crystal  symmetry  theory  Δn  refractive index n  experiment
SrCu3Sn4O12  Im-3  HSE06, on the structure from r2SCAN+U, of the electrons alone, at long wavelengths  0.000  2.068  -
calcite-type ScBO3  R-3c  r2SCAN, of the electrons alone, at long wavelengths  0.083  1.904  refractive index = 1.78 (at 589 nm, least principal value, handbook value in mineralogists' notation)